[DFT-r2SCAN] monoclinic GaIn2BAs4 (space group Pm), N replacing As (site 7 of 8), 1/16 substitution: substitution energy = 1.2 eV
[r2SCAN+D3(BJ)] rhombohedral Nb3TaSe8 (space group R3m) (remark: doubtful: the cells may differ in a second way, such as a distortion that only some of them made, so their differences needn't come from the stated change): N(E) within ~0.4 eV of E_F = 0.637 states/eV per atom, excess enthalpy over a mechanical mixture of R3m TaSe2 and R3m NbSe2 = -5.711 meV per atom
[BLYP] orthorhombic RhRuZr2 (space group Amm2): V/N = 19 A^3/atom
[rSCAN] monoclinic Sn2Pb3Se2Te3 (space group C2/m), (110) surface plane, thickness t = 8.3 Å (remark: doubtful: it includes the strain energy of another functional's geometry): surface energy σ = 0.3 J/m^2
[DFT-r2SCAN] monoclinic Ti5O2 (space group C2/c), (001) surface plane, thickness t = 10.7 Å: mean nearest-neighbour (NN) spacing = 2.043 Å, slab thickness d between the centres of the outermost atoms = 9.303 Å, minimum interatomic distance = 1.960 Å
[DFT-HSE06] triclinic ReGe5N6O3 (space group P1), long dopant–dopant distance: lattice parameter a = 7.532 Å, lattice constant b = 7.654 Å, c lattice constant = 7.850 Å, shortest Re···Re pair distance d_min = 5.101 Å
[optB88-vdW] hexagonal Ga5Sr (space group P6/mmm), (11-20) surface plane, thickness t = 11.4 Å (remark: doubtful: it includes the strain energy of another functional's geometry): surface energy σ = 0.7 J/m^2
[MS2] FeCo2Ge (space group Fm-3m): net magnetization = 1.5 Bohr magnetons per atom [experiment: saturation moment per atom = 1.42 μB (polycrystal, saturation magnetisation at 5 K)]
[DFT-r2SCAN] monoclinic In4TlI5 (space group C2/m), Pb replacing In (site 2 of 2), 1/12 substitution: lattice parameter a = 8.534 Å, lattice constant b = 4.682 Å, c lattice constant = 21.24 Å, mean dopant-site bond length (CN = 6) = 3.316 Å, relative variation of the volume per atom = -1.160 %
[r2SCAN+rVV10] W2SeTe3 (space group P-6m2), neutral Se vacancy, 48-atom cell: average nearest-neighbor outward relaxation at the defect site = -0.040 Å, maximum displacement of a host atom from its unrelaxed position = 0.041 Å
[r2SCAN+rVV10] rhombohedral PtTe (space group R-3m): lattice parameter a = 3.957 Å, c lattice constant = 20.30 Å [experiment: a = 3.963, c = 19.983 Å (ZrCl type, monoclinic structure described in idealised rhombohedral symmetry, hexagonal axes)]
[DFT-HSE06] tetragonal Ta3Ti (space group P4/mmm), neutral Ta-site vacancy (next to 8 Ta), calculated in a cell of 32 atoms: N(E) within ~0.4 eV of E_F = 1.134 states/eV per atom
[DFT-r2SCAN] LaNb2Al4 (space group I4/mmm), neutral La vacancy, 28-atom cell: average nearest-neighbor outward relaxation at the defect site = -0.128 Å, maximum displacement of a host atom from its unrelaxed position = 0.376 Å
[CHGNet 0.3.0 (machine-learned potential)] monoclinic Co2P2O7 (space group C2/m), (110) surface plane, thickness t = 5.0 Å (remark: doubtful: the cell's symmetry or starting geometry may have kept it from a lower structure): surface energy σ = 0.2 J/m^2
[optPBE-vdW] monoclinic Al2Ga3InN6 (space group C2), (100) surface plane, thickness t = 14.4 Å (remark: doubtful: it includes the strain energy of another functional's geometry): surface energy σ = 2.1 J/m^2
[r2SCAN+D3(BJ)-ATM] monoclinic BiY4As2Se (space group P2/m), neutral Y-site vacancy (next to 3 As, 2 Bi and 1 Se), vs. pure elements, 32 atoms/cell: formation energy = 3.6 eV
[DFT-r2SCAN] orthorhombic ZrSe (space group Cmcm): N(E) within ~0.4 eV of E_F = 0.384 states/eV per atom, polycrystalline shear modulus in the Voigt-Reuss-Hill approximation = 72.19 GPa, VRH Young's modulus = 181.4 GPa, Poisson's ratio (Voigt–Reuss–Hill average) = 0.256, longitudinal sound velocity v_l (polycrystalline) = 5.582 km/s, aggregate shear-wave velocity V_S = 3.195 km/s
[DFT-PBEsol] beta-Al2TiO5 (space group Cmcm), Pd substituting for Ti, 1 in 6: substitution energy = 9.1 eV
[DFT (LDA)] tetragonal Zr2N2O (space group I4/mmm), (101) surface plane, thickness t = 3.8 Å (remark: doubtful: it includes the strain energy of another functional's geometry): surface energy σ = 1.1 J/m^2
[optPBE-vdW] monoclinic PdPtTe2Se2 (space group Pc), (010) surface plane, thickness t = 6.5 Å: computed smallest direct gap = 0.844 eV
[DFT-PBEsol] orthorhombic NiMg3O4 (space group Cmmm): aggregate shear-wave velocity V_S = 5.147 km/s, Debye temperature from elastic constants = 809.1 K
[PBEsol+DMFT] tetragonal Fe2CaSiP (space group I4mm), (100) surface plane, thickness t = 7.7 Å: computed bandgap energy = 0.0 eV
[MS-B86bl] MoPd3 (space group R-3m): N(E) within ~0.2 eV of E_F = 0.990 states/eV per atom, mean magnitude of the group velocity on the Fermi surface = 4.105 10⁵ m/s
[DFT-HSE06] WMo10 (space group C2/m), (100) surface, 14.3 Å film: N(E) within ~0.2 eV of E_F = 0.508 states/eV per atom
[r2SCAN+D3(BJ)] trigonal TaHfSe4 (space group P-3m1), neutral Ta-site vacancy, calculated in a cell of 36 atoms: average nearest-neighbor outward relaxation at the defect site = -0.022 Å, maximum displacement of a host atom from its unrelaxed position = 0.138 Å
[PET-MAD-S 1.6 (machine-learned potential)] tetragonal Pt3Mo (space group P4/mmm), neutral Pt-site vacancy (next to 12 Pt), 36-atom host supercell, Mo-rich regime: formation energy = 1.2 eV
[DFT-HSE06] monoclinic SnBa2Te3 (space group C2/c), (001) surface plane, thickness t = 9.0 Å: computed smallest direct gap = 2.357 eV
[r2SCAN+D3(BJ)+SOC] trigonal TiHf2SiC4 (space group P3m1), (11-20) surface plane, thickness t = 5.1 Å (remark: doubtful: it includes the strain energy of another functional's geometry): surface energy σ = 2.1 J/m^2
[MACE-MPA-0 (machine-learned potential)] ScAl5N6 (space group P31m), (10-10) surface, 4.8 Å film: surface energy σ = 2.1 J/m^2
[DFT-r2SCAN] tetragonal PtLaMgGe2 (space group I-4m2), Co replacing Pt, 1/5 substitution: N(E) within ~0.4 eV of E_F = 0.324 states/eV per atom
[DFT-r2SCAN] VHfTaC3 (space group I4mm), (100) surface, 7.8 Å film: WF = 3.7 eV
[DFT-HSE06] Sc3InAl2N6 (space group Pm), Sn substituting for Al (site 2 of 2), 1 in 8 (remark: doubtful: the cell isn't fully relaxed): computed largest eigenvalue gap in the neighborhood of the Fermi level = 2.201 eV, computed energy of the lowest unoccupied state relative to the highest occupied state = 0.000 eV